Computed values

formula  symmetry  method  refractive index  birefringence  experiment
Hf₃Na₄O₉  P2₁2₁2₁, orthorhombic  r²SCAN0, of the electrons alone, at long wavelengths  1.729  0.015  -
chalcopyrite As₂BeSi  -  r²SCANh, of the electrons alone, at long wavelengths  3.025  0.016  -
Cu₃GeLi₅O₁₂Ti₃  P-1, triclinic  r²SCANh, of the electrons alone, at long wavelengths  2.240  0.279  -
FeO₆TaTi  P4₂nm, tetragonal  HSE06, on the structure from r²SCAN+U, of the electrons alone, at long wavelengths  2.355  0.142  -
BiFeNaO₆Ta  R3, rhombohedral  HSE06, on the structure from r²SCAN+U, of the electrons alone, at long wavelengths  2.240  0.054  -
Al₂CsO₆Ta  I4₁/a, tetragonal  HSE06, of the electrons alone, at long wavelengths  1.561  0.009  -
Bi₂O₃  P-42₁c, tetragonal  PBEsol, of the electrons alone, at long wavelengths  2.592  0.051  Bi2O3 (P21/c): refractive index = 2.45 (at 589 nm)
Be₄CuO₅  P4₂/mmc, tetragonal  HSE06, on the structure from r²SCAN+U, of the electrons alone, at long wavelengths  1.856  0.001  -
AgAu₄I₅  C222₁, orthorhombic  HSEsol, of the electrons alone, at long wavelengths  2.274  0.357  -
O₃W  P2₁/c, monoclinic  r²SCANh, of the electrons alone, at long wavelengths  2.224  0.255  O3W (amorphous): refractive index = 2.5 (film, at 500 nm, effective index, CVD at 200 C on Si(111), as-deposited, possibly off-stoichiometric, ellipsometry)
AlMoO₆Y₂  P2₁/c, monoclinic  HSE06, on the structure from r²SCAN+U, of the electrons alone, at long wavelengths  2.068  0.039  -
O₇Ru₂Sr₂  Cmc2₁, orthorhombic  HSE06, on the structure from r²SCAN, of the electrons alone, at long wavelengths  2.607  0.269  -
BiITe₄  P3m1, trigonal  r²SCAN, of the electrons alone, at long wavelengths  4.086  1.659  -
Ba₃IrO₉Sc₂  P-3m1, trigonal  HSE06, on the structure from r²SCAN, of the electrons alone, at long wavelengths  2.253  0.050  -
InS₂Tl-II  R-3m, rhombohedral  PBEsol, of the electrons alone, at long wavelengths  3.305  0.546  InS2Tl (C2/c): refractive index = 2.7 (at 700 nm, in the basal plane, 300 K, reflection and transmission)
CdGa₁₂P₁₂S  R3, rhombohedral  r²SCANh, of the electrons alone, at long wavelengths  2.947  0.012  -